DFT results

HgO (F-43m) by HSE06 (remark: doubtful: it includes the strain energy of another functional's geometry) -> energy relative to the rock-salt phase -49.14 meV atom⁻¹
Cr3Co13 (Amm2, no. 38) by PBEsol+DMFT -> largest long-lived d-shell local moment in the paramagnetic state 0.644 μB, instantaneous d-shell moment (maximum over sites) 2.089 μB, quasiparticle mass renormalisation 1.724
Ti4PtS10 (C2/m, no. 12) by rev-vdW-DF2 -> volume per atom 19 Å3/atom
V4N3 (I4/mmm, no. 139) by PBEsol -> D(E) averaged from about 0.2 eV below to about 0.2 eV above E_F 0.661 states/eV per atom
C3H6N8 (P-1, no. 2), (001)-plane biaxial strain: -1% by r2SCAN+D3(BJ) -> volume per atom 8 Å3/atom; vs experiment: unstrained C3H6N8 (P-1): volume 8.57 Å³/atom (150 K, diffraction)
NaCu3Te2 (R-3m, no. 166) by HSE06 (remark: doubtful: it includes the strain energy of another functional's geometry) -> ΔE_f -0.4 eV atom⁻¹
Ti8V (I4/mmm) by r2SCAN -> computed band gap E_g 0.0 eV
In2SnAs (P63/mmc, no. 194) by LDA (remark: doubtful: it includes the strain energy of another functional's geometry) -> ΔE_f 0.0 eV atom⁻¹
Li2SiSO6 (R3) by PBEsol -> static k value 10
Ca4SbAsBr2 (I-4m2, no. 119) by AM05 -> electron effective mass 0.40 m₀
HfO (P-62m, no. 189) by r2SCAN+SOC -> D(E) averaged from about 0.2 eV below to about 0.2 eV above E_F 0.022 states/eV per atom
Lu2CCl2 (R-3m), -2% uniaxial strain along [1-100] by r2SCAN -> harmonic average of the effective mass of holes over crystal directions 1.005 m₀